First-principles data

r²SCAN run on CN|Si1Ge1Si1|H at +1.4% strain with 25×10¹² holes per cm² finished: Stark shift of the gap = -4 meV, gate voltage = -6.46 V, capacitance-equivalent thickness = 1.79 nm
r²SCAN run on TlCa2BiO6 (space group R3) finished: density = 6.79 g/cm³, energy above competing phases = -13 meV/atom, cohesive energy = 4.44 eV/atom
r²SCAN run on MoHfGe(102) slab (space group No. 62) finished: surface energy = 2.4 J/m²
the study of a defect (r²SCAN+rVV10, against HSE06's band edges) run on HfNa₂Br₆ (space group No. 148), selenium substitutional on bromine (SeBr) finished: defect's formation energy in mid-gap, under the growth that favours it = 1.48 eV, peak energy of the emission = 1.49 eV, defect's classical barrier to capture = 0.60 eV
VASP (PBEsol with hybrid band edges) run on GaAs (dopant: Zn, doping density: 10^20.15/cm³, growth: 700 °C at anion share 1) finished: log10 of the holes per cm³ = 19.93, log10 of the compensating charge per cm³ = 19.73, supersaturation = 0.145 eV
the study of doping limits (r²SCAN+rVV10, against HSE06's band edges) run on BaSe (space group Pm-3m) finished: n-type doping limit below the conduction-band bottom = -0.36 eV, p-type doping limit above the valence-band top = -0.22 eV, higher doping limit = -0.22 eV
r²SCAN+rVV10 run on VMgLiO₄ (space group No. 63) finished: net moment = 0.0 μB per atom
PBE run on Σ5(310) symmetric tilt grain boundary of Al with segregated Ag and Mg finished: boundary energy = -0.060 J/m², work of separation = 1.71 J/m², segregation energy = -0.419 eV per solute, segregation energy of the least bound solute = -0.345 eV
HSE06 run on CaUO4 (space group R-3m) finished: calculated band gap = 3.8 eV
r²SCAN+rVV10 run on KNO₂ (space group No. 14) finished: density = 2.31 g/cm³, cohesive energy = 3.88 eV/atom [experimental value: KNO2 (phase not stated): density = 1.915 g/cm³ (298 K)]
Our DFT code (r²SCAN) run on SnS, doped with 10^18.46 cm⁻³ Na, grown at 340 °C with anion share 1 finished: log10 of the holes per cm³ = 19.60, supersaturation = -0.326 eV
r²SCAN with independent particles and HSE06's gap, at long wavelengths run on Ge₃SiO₈ (space group No. 14), gap: HSE06, wavelength: 589, thickness: 500 finished: long-wave refractive index by independent particles = 1.87, long-wave birefringence by independent particles = 0.082
r²SCAN run on IrRuSi (space group No. 62) finished: volume = 13 Å³ per atom
DD-r²SCANH with spin-orbit coupling run on Lu₂SrO₄ (space group No. 227) finished: calculated band gap = 6.2 eV
the study of adsorption in HSE06 (starting from r²SCAN+rVV10's structures) run on Cu₃Br₂Cl(010) slab (space group No. 44) finished: adsorption energy of CO by HSE06 = -0.69 eV
r²SCAN run on TaV2B6 (space group P6/mmm) finished: calculated band gap = 0.0 eV
r²SCAN run on Hf₄NaP₅(0001) slab (space group No. 194), differently terminated finished: surface energy = 0.9 J/m²
r²SCAN+rVV10 run on AuSrSb (space group No. 194) finished: volume = 28 Å³ per atom [experimental value: volume = 27.40 Å³/atom (diffraction)]
r²SCAN run on CdPt₂Ca₂ (space group No. 71) finished: net moment = 0.0 μB per atom
r²SCAN run on Al₄LaSr (space group No. 44) finished: largest atomic moment = 0.19 μB, magnetisation = 0.08 T, size of the spin polarisation at Fermi level = 62 %
the study of doping limits (r²SCAN+rVV10, against HSE06's band edges) run on AuKS₂ (space group No. 127) finished: n-type doping limit below the conduction-band bottom = -0.38 eV, p-type doping limit above the valence-band top = -0.26 eV
r²SCAN run on BePtCa (space group No. 194) finished: energy of formation = -0.7 eV per atom
r²SCAN with spin-orbit coupling run on SnBeI₄ (space group No. 8) finished: spin splitting at the valence edge in r2SCAN = 99 meV, Rashba coefficient of the valence edge in r2SCAN = 0.55 eV Å, share of the valence edge's spins on one axis in r2SCAN = 52 %, overall share of the valence edge's spins on one axis in r2SCAN = 50 %, spin splitting at the conduction edge in r2SCAN = 185 meV
DD-r²SCANH with spin-orbit coupling run on Zr(HPO3)2 (space group P-3m1) finished: calculated band gap = 8.0 eV
r²SCAN+rVV10 run on IrRhBaSb₂(001) slab (space group No. 119) finished: work function = 1.6 eV
r²SCAN run on CsNbB2O6 (space group Pmn21) finished: energy of formation = -2.7 eV per atom
r²SCAN run on MoB₂P₄ (space group No. 186) finished: energy above competing phases = 35 meV/atom
r²SCAN run on MoSbAs (space group C2/m) finished: volume = 19 Å³ per atom
band alignment (HSE06, as a correction to r²SCAN) run on InAuO₂(101̄0) slab (space group No. 194), against: TiO2 finished: barrier for electrons from rutile TiO2 by HSE06 = 0.15 eV, barrier for holes from rutile TiO2 by HSE06 = -2.47 eV, limiting barrier from rutile TiO2 by HSE06 = -2.47 eV
r²SCAN0 with 22% exact exchange run on ScAcO₃ (space group No. 62), share: 22 finished: band gap by r2SCAN0 with 22% exact exchange = 6.65 eV
HSE06, with the vacuum from r²SCAN+rVV10 run on GaInS₃(0001) slab (space group No. 164) finished: ionisation energy by HSE06 at the most stable face = 5.68 eV, electron affinity by HSE06 = 3.99 eV
G₀W₀@r²SCAN run on VO2(NO3) (space group P21/m) finished: calculated band gap by G0W0 = 3.66 eV